Simulation summary

AM05 gives Te-site Se (Se_Te) in Hf6NiTe2 [P31m, #157] (1 of 6 replaced) an electronic DOS in a window of about ±0.4 eV centered on the Fermi energy of 0.654 states/eV per atom.

optB88-vdW gives Nb-site Ta (Ta_Nb) in Hf3NbMo2N6 [R3, #146] (1 of 4 replaced) an electronic DOS in a window of about ±0.4 eV centered on the Fermi energy of 0.288 states/eV per atom.

r²SCAN+rVV10 gives a neutral interstitial B atom (B_i) in TiNi2CuAl2 [Amm2, #38] (24-site supercell) an electronic DOS in a window of about ±0.4 eV centered on the Fermi energy of 0.604 states/eV per atom.

hybrid DFT (HSE06) predicts that TaRuNiCu [Pmmm, #47] has an electronic DOS in a window of about ±0.4 eV centered on the Fermi energy of 0.239 states/eV per atom.

mBEEF gives a neutral Te vacancy (V_Te) (site 10 of 10) in Ta4WTe10 [Cm, #8] (45-site supercell) an electronic DOS in a window of about ±0.4 eV centered on the Fermi energy of 0.687 states/eV per atom.

DFT-PBEsol predicts that Y6Zn3SiGe2 [C2/m, #12] has an electronic DOS in a window of about ±0.4 eV centered on the Fermi energy of 0.527 states/eV per atom, a maximum zone-centre phonon frequency ω_max of the modelled cell of 268.0 cm⁻¹ and a mixing energy relative to Y2ZnSi and Y2ZnGe in the P4/mmm structure of 0.116 meV per atom.

hybrid DFT (HSE06) gives Ta-site Hf (Hf_Ta) in TaIr4Al5 [P4/mmm, #123] (1 of 4 replaced) an electronic DOS in a window of about ±0.4 eV centered on the Fermi energy of 0.167 states/eV per atom.

r²SCAN+SOC predicts that Zr2TiSn [P4/mmm] has an electronic DOS in a window of about ±0.4 eV centered on the Fermi energy of 1.200 states/eV per atom.

MS0 gives Sb substituting for Se in 2H-TaSe2 [P63/mmc] (2.78% Sb) (remark: doubtful: the cells may differ in a second way, such as a distortion that only some of them made, so their differences needn't come from the stated change) an electronic DOS in a window of about ±0.4 eV centered on the Fermi energy of 0.581 states/eV per atom.

DFT-PBEsol predicts that Pd7ZnAs2Te2 [C2/m] has an electronic DOS in a window of about ±0.4 eV centered on the Fermi energy of 0.442 states/eV per atom.

DFT-PBEsol predicts that B-site Ga (Ga_B) in YPt6B2 [P-31m, #162] (1 of 6 replaced) has an electronic DOS in a window of about ±0.4 eV centered on the Fermi energy of 0.320 states/eV per atom.

hybrid DFT (HSE06) predicts that N-site P (P_N) (site 2 of 6) in Nb5V2CN6 [P3m1, #156] (x_P = 16.7%) has an electronic DOS in a window of about ±0.4 eV centered on the Fermi energy of 0.211 states/eV per atom.

r²SCAN+rVV10 predicts that Te-site I (I_Te) (site 3 of 4) in NbMo2Se2Te4 [P3m1, #156] (1 of 16 replaced) (remark: doubtful: the cells may differ in a second way, such as a distortion that only some of them made, so their differences needn't come from the stated change) has an electronic DOS in a window of about ±0.4 eV centered on the Fermi energy of 0.400 states/eV per atom.

DFT-PBEsol gives La-site Zr (Zr_La) in CaLaCo4Ge4 [P4/mmm, #123] (1 of 4 replaced) an electronic DOS in a window of about ±0.4 eV centered on the Fermi energy of 0.702 states/eV per atom.

DFT (r2SCAN) predicts that La substituting for Sr in Sr2AuZn4Ge3 [C222] (1 in 6) has an electronic DOS in a window of about ±0.4 eV centered on the Fermi energy of 0.290 states/eV per atom.

HISS predicts that V2CoPd [P4/mmm] has an electronic DOS in a window of about ±0.4 eV centered on the Fermi energy of 0.609 states/eV per atom.

r²SCAN+SOC gives HfTi2NbN4 [P4mm, #99] an electronic DOS in a window of about ±0.4 eV centered on the Fermi energy of 0.402 states/eV per atom.

HISS gives NpAl3 [Pm-3m, #221] (remark: not the ground state) an electronic DOS in a window of about ±0.4 eV centered on the Fermi energy of 0.563 states/eV per atom, a spin polarisation near the Fermi level of 32.72 % and a highest spin magnetic moment among all atomic sites of 3.055 μ_B. When NpAl3 (Pm-3m) is measured, the ordered moment is 1.3 μB (polycrystal, for Np, neutron diffraction and 237Np Mössbauer spectroscopy).

MS-PBEl predicts that Cs4O5At [I4] (remark: doubtful: the average over energy may be far from the value at the Fermi level itself, and can even change the other way) has an electronic DOS in a window of about ±0.4 eV centered on the Fermi energy of 0.274 states/eV per atom.

rVV10 predicts that In-site Au (Au_In) in Bi2Te3-type indium sesquitelluride (x_Au = 25%) has an electronic DOS in a window of about ±0.4 eV centered on the Fermi energy of 0.464 states/eV per atom.

DFT (r2SCAN) predicts that Hf4ZnC2Sb [P-6m2, #187] has an electronic DOS in a window of about ±0.4 eV centered on the Fermi energy of 0.444 states/eV per atom.

DFT (r2SCAN) gives Ag2CuSn [P4/mmm, #123] an electronic DOS in a window of about ±0.4 eV centered on the Fermi energy of 0.280 states/eV per atom.

DFT-PBEsol gives Ti4BiN2S [P-6m2] an electronic DOS in a window of about ±0.4 eV centered on the Fermi energy of 0.532 states/eV per atom.

DFT (r2SCAN) gives a neutral Se vacancy (site 9 of 9) in Hf4TaSSe9 [P1] (30-atom cell) an electronic DOS in a window of about ±0.4 eV centered on the Fermi energy of 0.215 states/eV per atom.

r²SCAN+D4 predicts that a neutral F interstitial in CaCuO2 [P4/mmm] (32-atom cell) has an electronic DOS in a window of about ±0.4 eV centered on the Fermi energy of 0.207 states/eV per atom.

SOGGA11 predicts that Zn-site Fe (Fe_Zn) in Sc4ZnN3 [P63/mmc, #194] (x_Fe = 16.7%) has an electronic DOS in a window of about ±0.4 eV centered on the Fermi energy of 0.442 states/eV per atom, a spin polarisation near the Fermi level of -16.71 %, a total spin magnetic moment of the cell of 1.825 μ_B and a highest spin magnetic moment among all atomic sites of 2.312 μ_B.

TM predicts that Cl substituting for S (site 1 of 3) in Ti4PdS8 [C2/m] (1 in 16) has an electronic DOS in a window of about ±0.4 eV centered on the Fermi energy of 0.433 states/eV per atom.

PBEsol+U gives Sc2IrCrO8 [Cmmm] an electronic DOS in a window of about ±0.4 eV centered on the Fermi energy of 0.472 states/eV per atom, a spin polarisation near the Fermi level of 17.88 % and a highest spin magnetic moment among all atomic sites of 2.066 μ_B.

r²SCAN+D3(BJ) gives AlB2-type scandium diboride an electronic DOS in a window of about ±0.4 eV centered on the Fermi energy of 0.270 states/eV per atom.

DFT-PBEsol gives Sb-site Pb (Pb_Sb) in Zr6RhSb2 [P31m, #157] (1 of 6 replaced) an electronic DOS in a window of about ±0.4 eV centered on the Fermi energy of 0.872 states/eV per atom.

optB88-vdW gives LiZr3 [I4/mmm, #139] an electronic DOS in a window of about ±0.4 eV centered on the Fermi energy of 1.044 states/eV per atom.

hybrid DFT (HSE06) gives a neutral interstitial N atom (N_i) in ordered Mg0.5Zn0.5Sc [P4mm, #99] (32-site supercell) an electronic DOS in a window of about ±0.4 eV centered on the Fermi energy of 0.607 states/eV per atom.